Calculated properties

C8H12 in C2/c (under an applied pressure of 2 GPa) was studied in rVV10, where its volume equals 7.1 Å³ per atom. Experimentally, C8H12 (C2/c) at ambient pressure has a volume of 7.89 Å³/atom (133 K, diffraction).
TiCoNi2 in P4/mmm was studied in SevenNet-l3i5 (machine-learned potential), where its volume equals 11.7 Å³ per atom.
Within rev-vdW-DF2, CuS2 in R-3m is found to have a volume of 16.1 Å³ per atom. In the lab, CuS2 (P21) shows a volume of 15.50 Å³/atom (293 K, diffraction).
Within SevenNet-0 (machine-learned potential), AlB4NP4 in R3m (under an applied pressure of 5 GPa) (remark: doubtful: it relaxed to a cell whose proportions differ from the given one's by over 8%) is found to have a volume of 11.3 Å³ per atom.
Within MS0, MgPt2Al in P4/mmm is found to have a volume of 14.7 Å³ per atom.
CaCdGa3 in I-4m2 was studied in LDA, where its volume equals 19.7 Å³ per atom.
Rh4CuAl3 in Pmmm (under an applied pressure of 1.5 GPa) was studied in MACE-MPA-0 (machine-learned potential), where its volume equals 13.3 Å³ per atom.
Na3Eu3Sb2Bi in P-62m was studied in HSE06, where its volume equals 31.4 Å³ per atom.